Nb<sub>3</sub>W<sub>3</sub>Co<sub>6</sub>Ni in Cm / AM05 / N(E) within ~0.4 eV of E<sub>F</sub>: 1.129 states/eV per atom
MgSnS2, sheet, +1% uniaxial strain along a shortest lattice vector / GLLB-SC (remark: doubtful) / electron band mass: 0.31 m_e
cassiterite (tin dioxide), at 6 gigapascals / LAK (remark: doubtful: it includes the strain energy of another functional's geometry) / enthalpy relative to the P6222 phase: -857.1 meV/atom
CoNiSnSi in P4mm, -0.5% biaxial strain in the (001) plane / DFT-LDA / mean magnitude of the group velocity on the Fermi surface: 3.528 10⁵ m/s / E(ε) − E(0): 0.406 meV/atom / average in-plane stress (tensile positive): -0.681 GPa
B1 silicon carbide / PET-OMAD-S (machine-learned potential) / atomic volume: 8.2 Å3/atom [experimental value: SiC (R3m): volume = 10.33 Å³/atom (diffraction)]
ZnGeN2 in R3m, at 5 GPa / GGA-PBEsol (remark: without LO-TO splitting) / top zone-centre optical mode: 791 cm⁻¹ [experimental value: ZnGeN2 (Pna21) at ambient pressure: highest zone-centre phonon = 785.9 cm⁻¹ (single crystal, polarized micro-Raman)]
HfGeSi<sub>2</sub>O<sub>8</sub> in I-4m2 / r²SCAN / atomic volume: 10.1 Å3/atom
YScIn2O6 in R3 / mBJ / electron band mass: 0.46 m_e
ZnSn<sub>3</sub>O<sub>4</sub> in I4mm, uniaxially strained by -1% along [001] / PBE+D3(BJ) / direction-averaged hole mass m<sub>h</sub> (harmonic mean): 1.207 m_e / E(ε) − E(0): 0.303 meV/atom / uniaxial stress σ (positive in tension): -0.356 GPa
Ga<sub>4</sub>Al<sub>2</sub>P<sub>5</sub>Sb in Cm, biaxially strained by -0.8% in the (010) plane / vdW-DF-C09 / direction-averaged hole mass m<sub>h</sub> (harmonic mean): 0.207 m_e
cubic aluminum fluoride, biaxially strained by +2% in the (001) plane / DFT-LDA / electron band mass: 0.55 m_e
RbSn<sub>2</sub>As<sub>3</sub>O<sub>12</sub> in R-3, keeping the RbSn<sub>2</sub>P<sub>3</sub>O<sub>12</sub> lattice / MS2 / direction-averaged hole mass m<sub>h</sub> (harmonic mean): 2.641 m_e
Sr<sub>2</sub>ZrTiO<sub>6</sub> in P4/mmm / GGA-PBE / lowest q = 0 optical phonon frequency ν<sub>opt</sub> (minus sign if imaginary): -273.9 cm⁻¹
corundum-type indium oxide in R-3c / WC / electron band mass: 0.15 m_e [experimental value: In2O3 (Ia-3): electron mass = 0.3 m_e (crystalline)]
ordered Sn<sub>0.25</sub>Ge<sub>0.75</sub>Se in Pm, +2.25% [010]/[001] shear strain / rev-vdW-DF2 / direction-averaged hole mass m<sub>h</sub> (harmonic mean): 0.405 m_e / E(ε) − E(0): 0.378 meV/atom / stress in shear: 0.231 GPa
VTaC<sub>2</sub> in P4/mmm / GGA-PBE / atomic volume: 10.3 Å3/atom
BaSrHfZrO<sub>6</sub> in F-43m / GGA-PBE / atomic volume: 14.7 Å3/atom
FeCr2S4 in Fd-3m, +2.4% uniaxial strain along [110], other dimensions held / HSE / maximum atom-resolved spin moment: 3.280 μB [experimental value: unstrained FeCr2S4 (Fd-3m): ordered moment = 4.2 μB (powder, for Fe, neutron diffraction)]
ordered PtSi<sub>0.25</sub>Ge<sub>0.75</sub> in Pm, biaxially strained by +2% in the (001) plane / r²SCAN / atomic volume: 16.4 Å3/atom
Al4P2AsSb in Cm, -1.5% uniaxial strain along [010] / PET-OMAD-S (machine-learned potential) / atomic volume: 22.8 Å3/atom
AuGaTe<sub>2</sub> in P3m1 / DFT-LDA / N(E) within ~0.2 eV of E<sub>F</sub>: 0.369 states/eV per atom
ordered In<sub>0.5</sub>Ga<sub>0.5</sub>P in Cm, at 1.5 gigapascals / GGA-PBEsol / atomic volume: 22.2 Å3/atom
PtNiSi2 in Pmc21, -4.5% uniaxial strain along [001], other dimensions held / GGA-PBE / N(E) within ~0.2 eV of E<sub>F</sub>: 0.253 states/eV per atom / E(ε) − E(0): 28.52 meV/atom / uniaxial stress σ (positive in tension): -15.59 GPa
Sr<sub>2</sub>PtSeO<sub>6</sub> in C2/m / HSE06@PBE / theoretical E<sub>g</sub>^dir: 3.875 eV